Computed values

- MgZr [R-3m, no. 166], (11-20) surface, thickness t = 6.1 Å: DFT (PBEsol) workfunction 3.4 eV
- SSb2SeTe [P21/m, no. 11], (010) surface, thickness t = 6.1 Å: DFT (PBEsol) (remark: doubtful: the cell's symmetry or starting geometry may have kept it from a lower structure) surface energy 0.4 J m⁻²
- 1T-PtSe2 [P-3m1]: DFT (PBEsol) (remark: doubtful: it includes the strain energy of another functional's geometry) E_f -0.4 eV per atom
- AlSb [F-43m, no. 216], (110) surface, thickness t = 8.8 Å: HSE06@PBE valence band maximum below the vacuum level 5.2 eV [measured: ionisation energy 5.22 eV (single crystal, (110) face, 2e+17 carriers per cm³, 300 K, p-type, photoemission threshold)]
- CdO6PbTe2 [Pm, no. 6]: DFT (PBEsol) calculated energy gap 1.7 eV
- CSnZr2 MAX phase, (11-20) surface, thickness t = 5.0 Å: DFT (PBE) workfunction 3.3 eV
- CuIr [P-6m2, no. 187], (11-20) surface, thickness t = 6.6 Å: MACE-MPA-0 (machine-learned potential) surface energy 2.1 J m⁻²
- GeCrTe3 [R-3], sheet, 1 layer: r2SCAN+rVV10 electron effective mass 0.34 m0
- WC-type MoN [P-6m2, no. 187], (11-20) surface, thickness t = 5.7 Å: DFT (r2SCAN) (remark: doubtful: it includes the strain energy of another functional's geometry) surface energy 2.0 J m⁻²
- GeS2Se2Sn [Pm, no. 6]: PET-MAD-S 1.6 (machine-learned potential) (remark: doubtful: it includes the strain energy of another functional's geometry) E_f -0.3 eV per atom
- In2AlPAs2 [Cm], (010) surface, 4.1 Å film: DFT-LDA surface energy 0.6 J m⁻²
- YCrO3 [Pnma], (001) surface, 5.2 Å film: DFT (PBEsol) (remark: not the ground state) electron affinity 3.5 eV
- CoSi2VZr [I-4m2, no. 119]: PET-OMat-S (machine-learned potential) c44 40.15 GPa, ν_VRH 0.388
- CdTe2Zn [P3m1, no. 156], (11-20) surface, thickness t = 4.5 Å: PBE+D4 electron affinity 3.0 eV
- GdP2Pd2 [I4/mmm, no. 139], (100) surface, thickness t = 6.2 Å: DFT (r2SCAN) net magnetization 1.5 Bohr magnetons per atom
- CoNiSi4 [R-3m, no. 166], (11-20) surface, thickness t = 7.5 Å: DFT (r2SCAN) (remark: doubtful: it includes the strain energy of another functional's geometry) surface energy 1.7 J m⁻²
- PdSeTe [P3m1, no. 156], (11-20) surface, thickness t = 3.9 Å: DFT (PBE) calculated minimum direct energy gap 0.824 eV
- PbSnSb2 [P-6m2], (11-20) surface, 7.7 Å film: DFT (PBE) workfunction 4.2 eV
- CdHg4STe4 [Cm, no. 8]: Stillinger-Weber (force field) atomic volume 32 Å^3/atom
- WMoO6 [P21]: DFT (PBEsol) a 3.889 Å, cell parameter along the b axis 7.524 Å, cell length c 7.638 Å, theoretical density 5.584 g/cm3, mean nearest-neighbour distance 1.786 Å, interaxial angle β in the conventional cell 90.05 degrees
- WMoSe3Te [C2/m]: SevenNet-l3i5+D3(BJ) (machine-learned potential) E_f -0.5 eV per atom
- CrNiTe2 [Imm2, no. 44]: DFT (PBE) electronic density of states near the Fermi level (within about 0.2 eV) 0.783 states/eV per atom, degree of spin polarisation around EF 10.27 %, maximum atom-resolved spin moment 3.089 μB
- SrHfSbBi [R3m]: PET-MAD-S 1.6 (machine-learned potential) atomic volume 31 Å^3/atom
- BiSbSeTe2 [R3m], sheet, 2 layers: revPBE+D3 (remark: doubtful) valence band maximum below the vacuum level 5.2 eV
- Al6C3N2 [R-3m, no. 166], silicon-on-nitrogen substitution, 1 of 6 replaced: SCAN (remark: doubtful: the moment doesn't fit the electron count, so bands are partly filled on this k-mesh) net spin magnetic moment per cell 0.761 μB, maximum atom-resolved spin moment 0.096 μB
- CsCl-type CoFe, (110) surface, thickness t = 10.0 Å: DFT (r2SCAN) electronic density of states near the Fermi level (within about 0.2 eV) 0.426 states/eV per atom, degree of spin polarisation around EF -35.46 %, maximum atom-resolved spin moment 3.093 μB
- zinc-blende BP, (110) surface, thickness t = 8.0 Å: hybrid DFT (HSE06) electron affinity 4.8 eV
- CaSiSr [Pnma, no. 62]: DFT-LDA atomic volume 28 Å^3/atom [measured: volume 30.63 Å³/atom (diffraction)]
- SSe3Ti2 [P3m1, no. 156], tellurium-on-selenium substitution (site 2 of 3), 1 of 12 replaced: r2SCAN+D3(BJ) electronic density of states near the Fermi level (within about 0.4 eV) 0.235 states/eV per atom
- Si2GeSn [P3m1], (11-20) surface, 6.1 Å film, hydrogen-capped: DFT (PBE) electron affinity 3.1 eV
- O4SiSn [P21, no. 4], phosphorus-on-oxygen substitution (site 1 of 4), 1 of 16 replaced: BLYP net spin magnetic moment per cell 1 μB, maximum atom-resolved spin moment 0.744 μB
- Ga4LiRu [P4/mmm, no. 123], neutral gallium vacancy, pure-element reservoirs, 24-atom supercell: MACE-MPA-0 (machine-learned potential) energy of formation 1.1 eV